According to r²SCAN, copper indium disulfide (Fdd2) (I-42d order) has a lattice constant a of 7.806 Å, a lattice constant b of 7.808 Å, a lattice constant c of 11.13 Å, a density of 4.749 g/cm³ and a mean distance to the nearest neighbour of 2.355 Å. As measured, CuInS2 (chalcopyrite, I-42d) has a density of 4.75 g/cm³.

At the PBEsol level, FeRhPt (I4mm) (+2.4% shear strain between [001] and [100]) (remark: not the ground state) shows a mean distance to the nearest neighbour of 2.559 Å, a shortest distance from Pt to its first shell of neighbours of 2.602 Å and a longest distance from Pt to its first shell of neighbours of 2.791 Å.

At the HSE06 level, zinc aluminate spinel (Fd-3m) (+3.6% biaxial strain in the (111) plane, other dimensions held) shows a calculated smallest direct gap of 5.136 eV, a hole mass (harmonic mean over directions) of 0.901 m_e, an energy relative to the unstrained cell of 36.97 meV/atom and a mean in-plane stress, positive in tension of 16.24 GPa.

According to rigid-ion Morse (force field), CaZrSi2O7 (C2) has a volume of 12.6 Å³ per atom. Experimentally, it has a volume of 12.38 Å³/atom (diffraction).

According to PET-OMat-S (machine-learned potential), Cu3IrZn8 (Pm-3m) has a lowest optical phonon at the zone centre (negative if imaginary) of 49.55 cm⁻¹.

According to PBEsol, Ag3LaZr2 (P4/mmm) has a formation energy of -0.07 eV per atom.

At the HSE06 level, Rh4Ru (R-3m) (on the lattice of Rh4Ni) shows a density of states within about 0.2 eV of the Fermi level of 0.862 states/eV per atom.

According to rVV10, C8H4N2Se2 (P21/c) has a volume of 12.3 Å³ per atom.

At the PBEsol level, ordered GeS0.2Te0.8 (R-3m) shows an onset of strong absorption (10 per μm) of 0.608 eV, a reflectance at 589 nm of 79.65 %, a refractive index at 589 nm of 3.320, an extinction coefficient at 589 nm of 6.827, a refractive index at 193 nm of 1.587 and an extinction coefficient at 193 nm of 2.168.

According to MS-PBEl, CNNbTa (C2) (remark: doubtful: it includes the strain energy of another functional's geometry) has a formation energy of -0.74 eV per atom.

At the PBEsol level, Hf2Mn (I4/mmm) shows a bulk modulus of 137 GPa.

At the MACE-MPA-0 (machine-learned potential) level, WCrIr6 (P4/mmm) shows a volume of 14.4 Å³ per atom.

At the r²SCAN level, tetragonal dizinc titanate shows a lattice constant a of 6.011 Å, a lattice constant c of 8.396 Å, a density of 5.312 g/cm³ and a mean distance to the nearest neighbour of 1.958 Å. Experiment gives it a = 6.007, c = 8.415 Å (powder XRD). Experiment gives Zn2TiO4 (spinel, Fd-3m) a density of 5.32 g/cm³ (X-ray density).

According to PBEsol, MgZn6S6Se (R3m) (at 0.5 GPa) has a mean electron effective mass of 0.17 electron masses.

At the SG4 level, Sc2Se3 (Fddd) (-1% biaxial strain in the (001) plane) shows an energy relative to the unstrained cell of 1.751 meV/atom and a mean in-plane stress, positive in tension of -1.154 GPa.

According to EAM (force field), Fe3Co4Pt3 (P3m1) has a volume of 12.2 Å³ per atom.

At the PET-OMat-S (machine-learned potential) level, trilithium vanadate (I-42m) shows an elastic constant C44 of 51.09 GPa, a Poisson's ratio (Hill average) of 0.251, a longitudinal speed of sound in a polycrystal of 6.728 km/s, a transverse speed of sound in a polycrystal of 3.881 km/s and an elastic Debye temperature of 577.5 K.

According to r²SCAN, Hg3N4W (I-42m) (-1% uniaxial strain along [001]) has a lattice constant a of 5.114 Å, a lattice constant c of 9.882 Å, a density of 10.82 g/cm³, a mean distance to the nearest neighbour of 2.042 Å, a shortest distance from N to its first shell of neighbours of 1.881 Å and a mean transverse strain of 0.401 %.

At the HISS level, Co4CuMnSn2 (P4/mmm) (+0.75% biaxial strain in the (001) plane) (remark: doubtful: it relaxed to a cell whose proportions differ from the given one's by over 8%) shows a volume of 15.1 Å³ per atom.

At the r²SCAN level, Co2Ti5 (C2/c) (-2% uniaxial strain along [010]) shows a lattice constant a of 13.77 Å, a lattice constant b of 5.466 Å, a lattice constant c of 5.670 Å, a density of 5.570 g/cm³, a mean distance to the nearest neighbour of 2.326 Å and a shortest distance from Co to its first shell of neighbours of 2.296 Å.

At the r²SCAN level, AuPd2Te6 (P-31m) (-2.4% biaxial strain in the (0001) plane) shows a strain normal to the (0001) plane of 2.877 %.

According to PBEsol, YSc2AlN4 (Pmmm) has an elastic Debye temperature of 790.3 K.

At the HSE06 level, MoNb5 (P-3m1) (remark: without LO-TO splitting) shows a highest zone-center phonon frequency of 237 cm⁻¹.

At the PBEsol level, Cu5Pd2 (C2/c) shows a volume of 12.4 Å³ per atom.

At the CHGNet 0.3.0 (machine-learned potential) level, zirconium dodecaboride (Fm-3m) (+2.4% biaxial strain in the (111) plane) shows an energy relative to the unstrained cell of 8.726 meV/atom and a mean in-plane stress, positive in tension of 6.968 GPa.

According to HSE06, Ag2Se3Ti (Cmc21) has a calculated smallest direct gap of 1.014 eV.

According to PET-OMAD-S (machine-learned potential), GeHfRu (P-6m2) has a bulk modulus of 180 GPa.

At the HSE06 level, LiNbO6W (P-421m) shows a lattice constant a of 4.677 Å, a lattice constant c of 9.291 Å, a density of 6.204 g/cm³ and a mean distance to the nearest neighbour of 1.881 Å. When it is measured, a = 4.682, c = 9.275 Å (diffraction).

According to r2SCAN+D4, As2Te (P-3m1) (at 1 GPa) has a volume of 24.3 Å³ per atom.

At the PET-OMAD-S (machine-learned potential) level, BHfZr (P21/m) (P21/m order with 64% unlike pairs) shows a volume of 16.2 Å³ per atom.

At the LDA level, C6H4N2O (P21/c) (at 2 GPa) shows a calculated band gap of 2.41 eV.

According to r2SCAN+D3(BJ), body-centered cubic argon has a calculated smallest direct gap of 9.561 eV. As measured, Ar (Fm-3m) has a band gap of 14.2 eV (exciton series limit in absorption and reflection).